| Compound | Space group | System | Method | Remark | Result | lab value |
|---|---|---|---|---|---|---|
| Pu2B3C2 | Cmmm | - | DFT-r2SCAN | - | magnetic moment 0.00 μB/atom | - |
| orthorhombic CdP2 | - | - | r2SCAN+rVV10 | - | modulus of rigidity 30 GPa; E 77 GPa | - |
| CeCrSbO6 | P-31c | - | r2SCAN+U | - | theoretical density 6.04 g/cc; energy above the convex hull of competing phases 40 meV atom⁻¹ | - |
| Cd2Ge2SbP3 | C2 | (31-1) surface | r2SCAN+rVV10 | may be polar | surface energy σ 0.82 J/m2 | - |
| IrSn3S | P4/nmm | - | r2SCAN+rVV10 | - | magnetic moment 0.00 μB/atom | - |
| CuGa | Pnma | - | DFT-r2SCAN | - | theoretical density 8.05 g/cc; energy above the convex hull of competing phases 63 meV atom⁻¹; cohesion energy 3.42 eV atom⁻¹; D(EF) 0.23 per eV per atom | - |
| KAg2SbS4 | I-42m | (101)-oriented surface | r2SCAN+rVV10 | - | surface energy σ 0.34 J/m2 | - |
| Ag32Sn7RuSe32 | Cm | - | r2SCAN+rVV10 | - | magnetic moment 0.00 μB/atom | - |
| In2SnBr6 | R3 | (10-14)-oriented surface | r2SCAN+rVV10 | - | surface energy σ 0.21 J/m2 | - |
| cubic ZrV2O7 | Pa-3 | - | r2SCAN+U | - | surface oxygen vacancy formation energy 3.26 eV | - |
| Sc5As4Te | Immm | - | DFT-r2SCAN | - | elongation of the equilibrium morphology 1.11; degree of flatness of the equilibrium particle shape 1.024; surface area fraction of the dominant form on the equilibrium crystal shape 53 %; weighted surface energy of the Wulff shape 0.64 J/m2; E_form (5 nm NP) -1.428 eV atom⁻¹; Wulff shape sphericity Ψ 0.83 | - |
| UTc2Ni | I4/mmm | - | DFT-r2SCAN | - | average volume per atom 15.2 Å3/atom | - |
| rutile RhO2 | - | (101)-oriented surface | DFT-r2SCAN | - | WF 5.78 eV | - |
| rock-salt LuBi | - | - | DFT-HSE06 | - | calculated band gap 0.00 eV | band gap = 0 eV (metallic, no gap) |
| Ca2HfO4 | Pbam | pair: Ca Hf | PET-MAD scaled to r2SCAN, in a cluster expansion on structures that the potential relaxed and DFT didn't | or higher | disordering temperature T_dis (DFT-scaled MLIP-CE) 4000 K; complete disordering temperature (MLIP-based cluster expansion, scaled to DFT) 4000 K | - |
| Bi4SnTe7 | P-3m1 | - | the study of doping limits (r2SCAN+rVV10, against HSE06's band edges) | - | E_CBM − E_pin for n-type doping 0.23 eV; p-type dopability limit above the valence band edge 0.13 eV | - |
| Fe3O4 | Imma | (110)-oriented surface | r2SCAN+U | - | adsorption energy of atomic hydrogen on a surface anion -1.09 eV | - |
| LiCa7V8O16 | C2/m | - | DFT-r2SCAN | - | magnetic moment 0.00 μB/atom | - |
| Ba2Ge2Se5 | Pnma | - | r2SCAN+rVV10 | - | modulus of rigidity 17 GPa; E 42 GPa | - |
| FeCo4Ni4 | I4/mmm | - | DFT-r2SCAN | - | magnetic moment 1.42 μB/atom | - |
| SrMg5 | P6/mmm | (21-30)-oriented surface | DFT-r2SCAN | - | surface energy σ 0.75 J/m2 | - |
| Sc4Sb3Se | R-3m | - | r2SCAN+rVV10 | - | formation energy -1.30 eV atom⁻¹ | - |
| MgHfRh2 | P4/mmm | - | DFT-r2SCAN | - | formation energy -0.89 eV atom⁻¹ | - |
| cubic SrHfO3 | Pm-3m | - | DFT-r2SCAN | - | average volume per atom 14.0 Å3/atom | - |
| Hf4Cd2N | Fd-3m | - | r2SCAN+rVV10 | - | formation energy -0.53 eV atom⁻¹ | - |
| Ho2HgO4 | C2/m | - | DFT-HSE06 | 4f levels left out | calculated direct band gap 3.76 eV; calculated band gap including spin-orbit coupling 3.66 eV | - |
| Cd4BeTe5 | I-4 | - | r2SCAN+rVV10 | - | magnetic moment 0.00 μB/atom | - |
| Sc17Ir6MoO36 | P1 | - | DFT-HSE06 | - | calculated band gap 2.91 eV | - |
| pyrochlore Cd2Nb2O7 | - | (110)-oriented surface | r2SCAN+rVV10 | - | surface energy σ 1.64 J/m2 | - |
| Ba2VO4 | P2_1/c | - | r2SCAN+U+rVV10 | - | formation energy -2.96 eV atom⁻¹ | - |
| PSe | Pbcn | - | r2SCAN+D4 | - | modulus of rigidity 10 GPa; E 25 GPa | - |
| triclinic ZnMoO4 | - | - | r2SCAN+U | - | formation energy -1.89 eV atom⁻¹ | formation enthalpy = -1.9687 eV/atom |